Compound, Space group, Case, Theory, RPBE band gap [eV], experiment
Ca3Ti2O7, Cmc21, compare: mixture, RPBE, 2.84, "band gap = 3.94 eV (single crystal, 300 K, optical absorption)"